Computed values

Task: estimate the r2SCAN result for CaSc<sub>4</sub>Pd<sub>5</sub> intermetallic (P4/mmm, #123).
Answer: lattice constant a 3.337 Å, lattice constant c 16.75 Å, density 6.694 g/cm³, mean distance to the nearest neighbour 2.835 Å and shortest distance between two atoms 2.758 Å

Task: estimate the PBEsol result for the (010) surface plane of barium zinc antimonide BaZn<sub>2</sub>Sb<sub>2</sub> (Pnma, #62) (film 9.0 angstroms in thickness).
Answer: electron affinity 3.10 eV

Task: estimate the HSE12s result for a neutral Cu interstitial in Ba2CuAuO4 (P4/mmm) (32-atom cell).
Answer: largest spin moment on one atom 0.754 μB

Q: What does r2SCAN give for the (100) surface plane of V<sub>5</sub>Ir intermetallic (Cmmm, #65) (film 4.3 angstroms in thickness)?
A: The mean distance to the nearest neighbour is 2.458 Å, the distance between the film's outermost nuclei is 2.073 Å and the shortest distance between two atoms is 2.457 Å.

Task: estimate the r2SCAN result for the lanthanum gold silicide LaAuSi (P-6m2, #187).
Answer: lattice constant a 4.337 Å, lattice constant c 4.312 Å, density 8.606 g/cm³, mean distance to the nearest neighbour 2.771 Å and shortest distance between two atoms 2.504 Å

Task: estimate the PBEsol result for an Al-for-Ge substitution (AlGe) in magnesium yttrium germanide MgYGe (I4/mmm, #139) (1 of 10 replaced).
Answer: density of states within about 0.4 eV of the Fermi level 0.402 states/eV per atom

Task: estimate the BEEF-vdW result for Al<sub>2</sub>SiO<sub>5</sub> (Cmcm, #63) (remark: doubtful: it includes the strain energy of another functional's geometry).
Answer: formation energy -2.87 eV/atom
Experimentally, Al2SiO5 (sillimanite, Pnma) has a formation enthalpy of -619.8 kcal/mol (298 K).

Task: estimate the PBEsol result for Sc3Rh2 (P-3m1).
Answer: bulk modulus 111 GPa

Task: estimate the r2SCAN result for a Fe-for-Ge substitution (FeGe) (3-fold site) in ZrGe<sub>2</sub>N<sub>4</sub> (R3m, #160) (1 of 8 replaced).
Answer: substitution energy 1.19 eV

Q: What does HSE12s give for the titanium niobium tungsten nitride TiNbWN<sub>3</sub> (P-6, #174)?
A: The density of states within about 0.4 eV of the Fermi level is 0.046 states/eV per atom.

Q: What does MACE-MPA-0 (machine-learned potential) give for ScTaCo2Bi2 (Pmn21)?
A: The formation energy is -0.18 eV/atom.

Q: What does PBEsol give for a Zn-for-Cu substitution (ZnCu) in Cu<sub>2</sub>HgSnS<sub>2</sub>Te<sub>2</sub> (C2, #5) (1 of 8 replaced)?
A: The density of states within about 0.4 eV of the Fermi level is 0.223 states/eV per atom.

Q: What does PBEsol give for GdNiO3 (Pnma)?
A: The lattice constant a is 5.456 Å, the lattice constant b is 7.408 Å and the lattice constant c is 5.202 Å.
When GdNiO3 (Pnma) is measured, a = 5.49, b = 7.512, c = 5.26 Å (powder, 303 K, synchrotron X-ray diffraction, on the paper's own axes).

Task: estimate the r2SCAN+SOC result for a neutral missing Ti atom (VTi) (site 2 of 2) in Ti<sub>5</sub>TaIr<sub>2</sub> intermetallic (P-4m2, #115) (calculated in a cell of 32 atoms).
Answer: density of states within about 0.4 eV of the Fermi level 1.065 states/eV per atom

Task: estimate the r2SCAN result for the scandium indium sulfide ScInS<sub>2</sub> (R-3m, #166).
Answer: electron effective mass 0.87 m_e

Q: What does LDA give for ZnHgGe<sub>2</sub>P<sub>2</sub>As<sub>2</sub> (P1, #1)?
A: The energy of mixing from ZnGePAs and HgGePAs in the Cc structure is 6.744 meV/atom.

Q: What does HSE06 give for a Hf-for-Zr substitution (HfZr) in zirconium titanium molybdenum carbide ZrTiMo<sub>2</sub>C<sub>4</sub> (P-1, #2) (1 of 4 replaced)?
A: The density of states within about 0.4 eV of the Fermi level is 0.242 states/eV per atom.

Task: estimate the PBEsol result for a Ru-for-Sn substitution (RuSn) in Fe<sub>3</sub>Sn intermetallic (P6<sub>3</sub>/mmc, #194) (1 of 6 replaced) (remark: doubtful).
Answer: lattice constant a 5.289 Å, lattice constant c 4.215 Å, mean distance from the doped site to its 12 nearest neighbours 2.595 Å and change in volume per atom -3.305 %

Q: What does PET-OMat-S (machine-learned potential) give for Bi substituting for Nb in Cs2NbBr2I4 (I4/mmm) (1 in 4)?
A: The substitution energy is 0.23 eV.

Task: estimate the r2SCAN result for the hafnium zirconium oxide HfZr<sub>3</sub>O<sub>8</sub> (Pm, #6).
Answer: volume 10.0 Å³/atom

Q: What does r2SCAN+SOC give for the (001) surface of Ti3TaMo8 (Immm) (4.8 Å film) (remark: doubtful: it includes the strain energy of another functional's geometry)?
A: The surface energy is 3.77 J/m2.

Q: What does PBEsol give for a neutral Cd-on-As antisite in CdSiAs2 (P-4m2) (32-atom cell, from the pure elements)?
A: The formation energy is 0.95 eV.

Q: What does r2SCAN give for a neutral Ga-on-P antisite (GaP) (next to 2 B) in InGaBP<sub>3</sub> (Imm2, #44) (calculated in a cell of 30 atoms)?
A: The largest shift of a host atom is 0.291 Å.

Task: estimate the PBEsol result for a neutral missing Ga atom (VGa) in Ga<sub>2</sub>S<sub>2</sub>Se (I4<sub>1</sub>md, #109) (40-atom supercell, referenced to the pure elements).
Answer: formation energy 3.34 eV